Calculated properties

According to HSE06+BSE, Na2TlNbO4 (space group I-42m) (-1% biaxial strain in the (110) plane) has an Eb^exc of the direct-exciton ground state of 0.638 eV, an energy of the first bright exciton of 4.083 eV and an index of refraction n at a wavelength of 589 nm accounting for electron-hole attraction of 2.180. According to r²SCAN, Ta4Zr2TiHfGe4 (space group No. 99) (under uniaxial strain of -2% in the [100] direction) has a DOS near EF (about ±0.4 eV) of 0.486 states/eV per atom, an E_strain of 1.613 meV atom⁻¹ and a uniaxial stress (tension positive) of -1.462 GPa. According to r²SCAN, the indium cobalt fluoride InCoF6 (space group No. 148) has a net magnetization of 0.5 μB/atom. According to HSE06, A15 AuZr3 has a calculated energy gap of 0.0 eV. In experiments on it, the band gap is 0 eV (a metal, no gap).